- defect chalcopyrite HgIn₂Se₄: B3LYP volume per atom 31.7 Å^3/atom; vs experimental value: volume 28.00 Å³/atom (diffraction)
- rock-salt CTi (No. 225): MACE-MPA-0 (a learned potential that was trained on PBE), at its own relaxed structure and not DFT's formation energy -0.81 eV atom⁻¹; vs experimental value: formation enthalpy -183.4 kJ/mol, or -0.9504 eV/atom (298 K)
- tetragonal BaO₃Ti (No. 99): MS2 formation energy -3.26 eV atom⁻¹; vs experimental value: formation enthalpy -1659.8 kJ/mol (298 K)
- pyrite-type PtSb₂: optB88-vdW bulk modulus K 102 GPa
- A15 Cr₃Si: r2SCAN+D3 unit cell dimension a 4.474 Å; vs experimental value: a = 4.55 Å (Cr3Si type (A15))
- monoclinic Cl₄Ti (No. 14): HSE06+D3 volume per atom 28.9 Å^3/atom; vs experimental value: volume 29.62 Å³/atom (150 K, diffraction)
- chalcopyrite CuGaSe₂: PBE volume per atom 22.6 Å^3/atom; vs experimental value: volume 21.76 Å³/atom (293 K, diffraction)
- cubic AgCl₆Cs₂In: revTPSS volume per atom 29.3 Å^3/atom; vs experimental value: volume 28.68 Å³/atom (213 K, diffraction)
- monoclinic BaNd₂O₁₀Ti₃ (No. 11), geometry: r2SCAN-rVV10: r2SCAN (remark: it relaxed far from the starting structure) electronic part of the relative permittivity (εel) 4.91
- monoclinic CuHgO₆Se₂ (No. 14): LAK volume per atom 15.3 Å^3/atom; vs experimental value: volume 14.51 Å³/atom (293 K, diffraction)
- hexagonal Si₂Ta: r2SCANh formation energy -0.50 eV atom⁻¹; vs experimental value: formation enthalpy -115.9 kJ/mol (298 K)
- orthorhombic AsCr: PBE+D3 (remark: in its own antiferromagnetic order) magnetization M 0.00 μB per atom; vs experimental value: AsCr (zincblende, F-43m): saturation moment per atom 1.5 μB (film, 300 K, epitaxial on GaAs(001), field in plane, SQUID magnetometry)
- orthorhombic FeLa₄S₁₀Sb₂ (No. 57): PBE0 calculated direct band gap 2.84 eV
- ilmenite-type BiNaO₃, based on the r2SCAN crystal structure: HISS calculated direct band gap 3.34 eV
- trigonal Br₉Rb₃Sb₂ (No. 164), geometry: r2SCAN-rVV10: an optimally tuned hybrid with spin-orbit coupling calculated direct band gap 3.02 eV; vs experimental value: optical gap 2.48 eV (at an unstated temperature)
- trigonal AlCaF₆Li (No. 163): RPBE bulk modulus K 58 GPa
- rock-salt LaN (No. 225): r2SCAN+D3 volume per atom 18.5 Å^3/atom; vs experimental value: volume 18.30 Å³/atom (diffraction)
- wurtzite OZn (No. 186): rev-vdW-DF2 unit cell dimension a 3.255 Å, lattice parameter c 5.263 Å; vs experimental value: a = 3.249, c = 5.205 Å (hexagonal)
- AuCu3-type LaPd₃: r2SCAN cohesive energy E_coh 4.88 eV atom⁻¹
- cubic ErPdSb (No. 216): optB88-vdW polycrystalline shear modulus G 43.7 GPa, isotropic modulus of elasticity E 113 GPa, ν_iso 0.299, stiffness matrix element C11 145 GPa, stiffness matrix element C12 68.7 GPa, stiffness matrix element C13 68.7 GPa; vs experimental value: Young's modulus 123 GPa (half-Heusler, polycrystal, PEM)
- Nb2AlC MAX phase (P63/mmc): optB86b-vdW unit cell dimension a 3.105 Å, lattice parameter c 13.903 Å; vs experimental value: a = 3.1, c = 13.8 Å (MAX phase)
- orthorhombic NNaO₂ (No. 44): r2SCAN+D3 volume per atom 12.7 Å^3/atom; vs experimental value: volume 13.83 Å³/atom (diffraction)
- rhombohedral NaS₂Yb (No. 166): PBE0 volume per atom 22.0 Å^3/atom; vs experimental value: volume 22.07 Å³/atom (diffraction)
- forsterite (Mg₂O₄Si): AM05 stiffness matrix element C33 305 GPa, stiffness matrix element C44 76.0 GPa, stiffness matrix element C66 63.2 GPa